Computed values

InAl4PAs4 [R3m], +1% biaxial strain in the (0001) plane / GW (G0W0 from r²SCAN) / calculated bandgap 1.43 eV
hexagonal diamond Si [P63/mmc], +1% biaxial strain in the (11-20) plane / DFT-HSE06 / calculated bandgap 0.89 eV [experimental value: unstrained Si (4-layer polytype, P63/mmc): band gap = 1.2 eV (optical transmission)]
ScLuAs2O8 [I-4m2], +3% [001]/[100] shear strain / optB88-vdW / calculated bandgap 3.44 eV
bixbyite In2O3 [Ia-3], under biaxial strain of +2.4% in the (001) plane, other dimensions fixed / evGW0@PBEsol / calculated bandgap 1.42 eV [experimental value: unstrained In2O3 (bixbyite, Ia-3): optical gap = 3.71 eV]
Y2AsO2 [I4/mmm] / DFT-r2SCAN / calculated bandgap 0.00 eV
WZr5C3 [P3m1] / DFT-PBEsol / calculated bandgap 0.00 eV
CdLiRbO2 [P3m1] / vdW-DF-cx / calculated bandgap 1.26 eV
orthorhombic Mo2ZrO8, -0.8% biaxial strain parallel to (001) / r²SCAN+D3(BJ)-ATM / calculated bandgap 3.62 eV
ZnAsS3 [C2/m], at the lattice parameters of ZnPS3 / HSE06+D3(BJ) / calculated bandgap 2.60 eV
Pd2B [Pnnm], +1% strain applied along the [001] axis / DFT-HSE06 / calculated bandgap 0.00 eV
VPt2Al [Fm-3m] / BLYP / calculated bandgap 0.00 eV
hexagonal close-packed Zr / sX-LDA / calculated bandgap 0.00 eV [experimental value: band gap = 0 eV (a metal, no gap)]